Simulation summary

Task: estimate the HSE06 hybrid DFT result for Zn$_{4}$CdS$_{5}$ (space group I$\bar{4}$, no. 82).
Answer: calculated bandgap 3.04 eV
Experimentally, Zn4CdS5 (alloy, F-43m) has a band gap of 3.25 eV (film, 190 nm, optical absorption).

Task: estimate the Boltzmann equation in r²SCAN result for Zr$_{5}$Sc$_{2}$O$_{13}$ (space group R3, no. 146).
Answer: ratio of coherence conductivity κ$_{c}$ to total lattice thermal conductivity κ$_{L}$ at 300 K (BTE with the r2SCAN functional) 60.95 %, anisotropy factor κ$_{lat}$(max)/κ$_{lat}$(min) at T = 300 K from the BTE with the r2SCAN meta-GGA 1.16, κ$_{lat}$ along the lowest-conductivity axis (T = 300 K, r²SCAN) 1.81 W m-1 K-1, mean relative phonon linewidth at 300 K (BTE, r2SCAN) 6.50 % and isotropic average of the lattice thermal conductivity tensor at 300 K (Boltzmann transport, r2SCAN meta-GGA) 1.90 W m-1 K-1

Q: What does r²SCAN+rVV10 give for barium (space group Im$\bar{3}$m, no. 229)?
A: The net magnetization is 0.00 μB/atom.

Q: What does r2SCAN meta-GGA give for barium tellurate (space group P2$_{1}$/c, no. 14)?
A: The ΔH$_{f}$ is -1.98 eV/atom.

Q: What does r2SCAN meta-GGA give for CoKO$_{2}$ (space group P4/nmm, no. 129) (remark: the magnetic order is undecided)?
A: The maximum atomic magnetic moment μ$_{max}$ is 2.59 μ_B and the μ_0M_s is 0.00 T.

Task: estimate the Boltzmann equation in PET-MAD, on a structure that the potential relaxed and DFT didn't result for zirconium disulfide (space group P$\bar{3}$m1, no. 164) (temperature: 300).
Answer: coherence (tunnelling) conductivity normalised to total κ$_{L}$ at 300 K (BTE, MLIP force constants) 0.90 %, Γ$_{4ph}$/Γ$_{total}$ of heat-carrying modes (300 K, BTE, ML potential) 7.9 %, phonon MFP at 50% of cumulative κ$_{L}$ at 300 K from the Boltzmann transport equation with an MLIP 46.6 nm, lattice thermal conductivity κ$_{a}$ at 300 K (Boltzmann transport, ML potential) 15.29 W m-1 K-1, κ$_{L}$ along b at 300 K (BTE, MLIP) 15.29 W m-1 K-1 and lattice thermal conductivity along the c axis at 300 K (BTE, MLIP) 1.07 W m-1 K-1
Experiment gives it a thermal conductivity of 2.22 W/(m K).

Q: What does r2SCAN meta-GGA give for Ga$_{4}$Sc$_{4}$O$_{11}$ (space group P1, no. 1)?
A: The ΔH$_{f}$ is -2.78 eV/atom.

Q: What does r2SCAN meta-GGA give for strontium copper tellurate (space group I4/m, no. 87)?
A: The energy separation from the first inflection point to the first maximum is 0.5 eV.